Computed values

Compound & Symmetry & System & Functional & Volume [Å³/atom] & experiment \\
\hline
cubic Y$_3$HfO & Pm-3m & - & GGA-PBEsol & 22 & - \\
rhombohedral Zn$_4$S$_3$Te & R3m & -1.5% uniaxial strain along [0001] & vdW-DF3-opt2 & 21 & - \\
cubic Sr$_2$RuH$_6$ & Fm-3m & +1% biaxial strain in the (001) plane & r²SCAN & 12 & unstrained Sr2RuH6 (Fm-3m): volume = 12.19 Å³/atom (diffraction) \\
trigonal Al$_3$AsSb$_2$ & P3m1 & at 0.5 GPa & GGA-PBEsol & 27 & - \\